We ran SevenNet-l3i5 (machine-learned potential) on monoclinic Pb3SnCl8 (Cm) and found that its mean atomic volume is 31 A^3/atom.

When orthorhombic ZnSiN2 (Pna21) (-1% biaxial strain in the (001) plane) is calculated with MACE-MPA-0 (machine-learned potential), the mean atomic volume is 10 A^3/atom.

We ran GGA-PBEsol on rhombohedral Al3Ga3InP7 (R3m) and found that its mean atomic volume is 21 A^3/atom.

When monoclinic Zn7Se4S2Te (Cm) is calculated with HSE, the mean atomic volume is 23 A^3/atom.

When cubic perovskite CsCaBr3 (Pm-3m) (+0.5% uniaxial strain along [001]) is calculated with GGA-PBEsol, the mean atomic volume is 36 A^3/atom.

When tetragonal InBaSiF (P4/nmm) is calculated with HSE, the mean atomic volume is 24 A^3/atom.

When orthorhombic Mg5SSe4 (Immm) is calculated with GGA-PBEsol, the mean atomic volume is 20 A^3/atom.

When In3Ga2As4Sb (R3m) (at 3 GPa) is calculated with HISS, the mean atomic volume is 26 A^3/atom.

When rhombohedral Ga5P2As2Sb (R3m) (at p = 1.5 GPa) is calculated with PET-OMat-S+D3(BJ) (machine-learned potential), the mean atomic volume is 22 A^3/atom.

In experiments on LaFeO3 (Pnma), the volume is 12.14 Å³/atom (275 K, diffraction). We ran MS-PBEl on cubic LaFeO3 (Pm-3m) and found that its mean atomic volume is 12 A^3/atom.

We ran LDA on orthorhombic Al2In2N3As (Pmm2) and found that its mean atomic volume is 15 A^3/atom.

When InAlGa2TeSe3 (Cm) is calculated with HSE06+D3(BJ), the mean atomic volume is 26 A^3/atom.

We ran GGA-PBEsol on trigonal Ti2YN3 (P-3m1) and found that its mean atomic volume is 11 A^3/atom.

Experiment gives Sn4Au (Aea2) a volume of 24.84 Å³/atom (diffraction). We ran optB86b-vdW on eta-Sn4Au (Ccce) and found that its mean atomic volume is 26 A^3/atom.

When trigonal Pb2AlLaMg (P3m1) is calculated with WC, the mean atomic volume is 29 A^3/atom.

When orthorhombic GaAl3Mo4Zr4 (Amm2) is calculated with r2SCAN+SOC, the mean atomic volume is 18 A^3/atom.

When triclinic SnAu4Ge3As4 (P1) is calculated with SevenNet-l3i5 (machine-learned potential), the mean atomic volume is 24 A^3/atom.

We ran SevenNet-0 (machine-learned potential) on rhombohedral ZnNa2O2 (R-3m) (remark: doubtful: it relaxed to a cell whose proportions differ from the given one's by over 8%) and found that its mean atomic volume is 18 A^3/atom.

When trigonal SbS (P-3m1) is calculated with r2SCAN+D3(BJ), the mean atomic volume is 26 A^3/atom.

When tetragonal Ag6S2Se (I4/mmm) is calculated with GGA-PBEsol, the mean atomic volume is 20 A^3/atom.

We ran HSE on cubic AlCuNiZr (F-43m) (+1.5% (001) biaxial strain) and found that its mean atomic volume is 15 A^3/atom.

We ran GGA-PBEsol on La2ScSi2 (Immm) and found that its mean atomic volume is 25 A^3/atom.

We ran rVV10 on triclinic GaIn3Se4I4 (P1) and found that its mean atomic volume is 34 A^3/atom.

When tetragonal AgLaSi (I41md) (+2.4% (001) biaxial strain) is calculated with PET-MAD-S 1.6 (machine-learned potential), the mean atomic volume is 24 A^3/atom.

When Hf2Ge (I4/mcm) (-0.5% uniaxial strain along [110]) is calculated with HSE, the mean atomic volume is 19 A^3/atom.

We ran r²SCAN on orthorhombic Zn3MgF8 (Immm) and found that its mean atomic volume is 11 A^3/atom.

We ran rev-vdW-DF2 on rhombohedral SnInZnBa (R3m) and found that its mean atomic volume is 31 A^3/atom.

We ran LAK on BaScMg2In2 (P-3m1) and found that its mean atomic volume is 30 A^3/atom.

When trigonal ZrTi2Sr3O9 (P-3m1) (-2.4% (0001) biaxial strain) is calculated with r²SCAN, the mean atomic volume is 12 A^3/atom.

In experiments on FeAs2 (Pnnm) at ambient pressure, the volume is 15.19 Å³/atom (diffraction). We ran LDA on FeAs2 (Pnnm) (at 8 GPa) and found that its mean atomic volume is 14 A^3/atom.

We ran OFR2 on orthorhombic Ti2BaKO6 (Pmm2) and found that its mean atomic volume is 12 A^3/atom.

When rhombohedral LiNa5O6 (R32) is calculated with GGA-PBEsol, the mean atomic volume is 12 A^3/atom.